Simulation summary

1. cubic Pt2BeSi (space group Fm-3m): SevenNet-0 (machine-learned potential) ΔHf -0.55 eV atom⁻¹
2. orthorhombic CdHg3STe3 (space group Pmm2): DFT-PBE ΔHf -0.21 eV atom⁻¹
3. Pb2BiVO6 (space group Amm2): DFT-PBEsol ΔHf -1.64 eV atom⁻¹
4. rhombohedral CuFeSe2 (space group R-3m), initial space group C2/m: PW91 (remark: doubtful: it includes the strain energy of another functional's geometry) ΔHf -0.04 eV atom⁻¹
5. rhombohedral La4Y2O9 (space group R3): MACE-MPA-0 (machine-learned potential) ΔHf -3.60 eV atom⁻¹
6. tetragonal Lu2ScAlO6 (space group P4/mmm): SevenNet-0 (machine-learned potential) ΔHf -3.03 eV atom⁻¹
7. In5GaBi6 (space group P-4m2): DFT-PBE (remark: doubtful: it includes the strain energy of another functional's geometry) ΔHf 0.02 eV atom⁻¹
8. cubic Cs3BiCl6 (space group Fm-3m): MACE-MPA-0+D3(BJ) (machine-learned potential) ΔHf -1.82 eV atom⁻¹
9. trigonal Ge2SbInTe5 (space group P3m1): PET-OMat-S (machine-learned potential) (remark: doubtful: it includes the strain energy of another functional's geometry) ΔHf -0.15 eV atom⁻¹
10. cubic Ti4C3N (space group Pm-3m): DFT-r2SCAN ΔHf -1.31 eV atom⁻¹
11. YNi5 (space group P6/mmm): DFT-PBEsol ΔHf -0.31 eV atom⁻¹ [experimental value: formation enthalpy -204.6 kJ/mol (298 K, experimental value quoted from Pasturel et al.)]
12. Ga2Al3P4As (space group R3m): PET-OMAD-S (machine-learned potential) ΔHf -0.47 eV atom⁻¹